orthorhombic ordered Sn0.375Ge0.375Si0.25 in Pmm2, No. 25 by PET-OMat-S (machine-learned potential) (remark: without LO-TO splitting) → highest phonon wavenumber at q = 0 (without LO–TO splitting) 340 1/cm
orthorhombic Al2GaP3 in Immm, No. 71 by HSE06 (remark: without LO-TO splitting) → highest phonon wavenumber at q = 0 (without LO–TO splitting) 299 1/cm
tetragonal cobalt diantimonide (CoSb2) in I4/mcm, No. 140 by LDA (remark: without LO-TO splitting) → highest phonon wavenumber at q = 0 (without LO–TO splitting) 167 1/cm
trigonal MoHfSi2C4 in P3m1, No. 156, +1% (0001) biaxial strain by SevenNet-l3i5 (machine-learned potential) (remark: without LO-TO splitting) → highest phonon wavenumber at q = 0 (without LO–TO splitting) 864 1/cm
γ-P3N5 in Imm2 by PBEsol (remark: without LO-TO splitting) → highest phonon wavenumber at q = 0 (without LO–TO splitting) 1164 1/cm
orthorhombic silyl bromide (SiH3Br) in Cmc21, No. 36, 4 GPa by MACE-MPA-0+D3(BJ) (machine-learned potential) (remark: without LO-TO splitting) → highest phonon wavenumber at q = 0 (without LO–TO splitting) 2219 1/cm
cubic InCu3 in Pm-3m, No. 221 by PET-OMAD-S (machine-learned potential) (remark: without LO-TO splitting) → highest phonon wavenumber at q = 0 (without LO–TO splitting) 200 1/cm
α-carbon monoxide, 1 GPa by rVV10 (remark: without LO-TO splitting) → highest phonon wavenumber at q = 0 (without LO–TO splitting) 2108 1/cm [observed: CO (P213) at ambient pressure: highest zone-centre phonon 2139 cm⁻¹ (Raman scattering)]
orthorhombic Ga2ScN3 in Imm2, No. 44, same cell size and shape as ScIn2N3 by PBEsol (remark: without LO-TO splitting) → highest phonon wavenumber at q = 0 (without LO–TO splitting) 486 1/cm
orthorhombic BSeCl in Amm2, No. 38, -1% axial strain in the [010] direction by PET-OMAD-S+D3(BJ) (machine-learned potential) (remark: doubtful: it relaxed to a cell whose proportions differ from the given one's by over 8%; without LO-TO splitting) → highest phonon wavenumber at q = 0 (without LO–TO splitting) 992 1/cm
SrLuO4 in Cm by PBEsol (remark: doubtful: a missing or small moment may come from starting with too little spin, or none; without LO-TO splitting) → highest phonon wavenumber at q = 0 (without LO–TO splitting) 1022 1/cm
rhombohedral BeCd3Se4 in R3m, No. 160 by PET-OMat-S (machine-learned potential) (remark: without LO-TO splitting) → highest phonon wavenumber at q = 0 (without LO–TO splitting) 511 1/cm
tetragonal ordered Ga0.25Al0.75Bi in P-4m2, No. 115 by PBEsol (remark: without LO-TO splitting) → highest phonon wavenumber at q = 0 (without LO–TO splitting) 303 1/cm
rhombohedral ordered Hg0.2Zn0.8Te in R3m, No. 160, 2 GPa by PET-OMat-S (machine-learned potential) (remark: without LO-TO splitting) → highest phonon wavenumber at q = 0 (without LO–TO splitting) 195 1/cm
rutile hafnia in P42/mnm, No. 136 by PBEsol (remark: without LO-TO splitting) → highest phonon wavenumber at q = 0 (without LO–TO splitting) 799 1/cm [observed: HfO2 (monoclinic, P21/c): highest zone-centre phonon 774 cm⁻¹ (highest Raman-active mode, Raman spectroscopy)]
BaSrMgWO6 in F-43m, at 7.5 GPa by PBEsol (remark: without LO-TO splitting) → highest phonon wavenumber at q = 0 (without LO–TO splitting) 874 1/cm